DFT results

MoGa (Cmcm, orthorhombic) | hybrid DFT (HSE06) (remark: without LO-TO splitting) | ω_max(Γ): 274 cm⁻¹
NbV4Ge (Cmmm) | hybrid DFT (HSE06) | DOS within ~0.4 eV of EF: 0.647 states/eV per atom | arithmetic mean of the Voigt and Reuss shear moduli: 56.54 GPa | E_VRH: 155.0 GPa | ω_max(Γ) of the simulation cell: 322.1 cm⁻¹ | mixing enthalpy with respect to Cmmm V5Ge and Cmmm Nb5Ge: 65.92 meV atom⁻¹ | ν (Hill average): 0.371
ordered Ti0.5Zr0.5NbSi (I4mm, tetragonal) | MACE-MPA-0 (machine-learned potential) | elastic stiffness coefficient c44: 79.39 GPa | ν (Hill average): 0.307
LiCuGa2Se4 (I-42m, tetragonal), [100] axis strained uniaxially by +0.5% | hybrid DFT (HSE06) (remark: without LO-TO splitting) | ω_max(Γ): 372 cm⁻¹
BaPb3Se4 (Cmmm, orthorhombic), keeping the SrPb3Se4 lattice | DFT (PBEsol) | theoretical minimum direct band gap: 0.605 eV
skippenite (Bi2Se2Te) | DD-r2SCANH | theoretical minimum direct band gap: 1.214 eV [observed: Bi2Se2Te (alloy, R-3m): band gap 0.25 eV (ARPES at 10-80 K)]
MgNbZnNi (F-43m, cubic) | DFT-LDA | atomic volume: 14.3 Å³ per atom
CuCrSe2 (R3m, rhombohedral) | v2-sregTM (remark: doubtful: the gap is so narrow that the bands may be crossed or inverted) | theoretical bandgap energy: 0.11 eV